Computed values

Task: estimate the PET-MAD-S 1.6 (machine-learned potential) result for AlAuCu (Ama2).
Answer: cell volume per atom 14.4 Å3/atom

Task: estimate the r2SCAN+rVV10 result for CdHg4Se3Te2 (Imm2) (+1.6% biaxial strain in the (001) plane).
Answer: cell volume per atom 31.3 Å3/atom

Q: What does rev-vdW-DF2 give for Br4In3Tl (Cmmm)?
A: The cell volume per atom is 36.6 Å3/atom.

Task: estimate the SOGGA11 result for AlAsGa3N3 (Pm).
Answer: cell volume per atom 13.5 Å3/atom

Task: estimate the rev-vdW-DF2 result for keutschite (AgAsCu2S4).
Answer: cell volume per atom 20.1 Å3/atom

Task: estimate the PBEsol result for AlTiW (I4mm).
Answer: cell volume per atom 15.6 Å3/atom

Q: What does MS2 give for zincblende BeO (-1% biaxial strain in the (110) plane)?
A: The cell volume per atom is 6.7 Å3/atom.
Experiment gives unstrained BeO (P63mc) a volume of 6.90 Å³/atom (diffraction).

Q: What does MS2 give for NOSb (Cc)?
A: The cell volume per atom is 19.9 Å3/atom.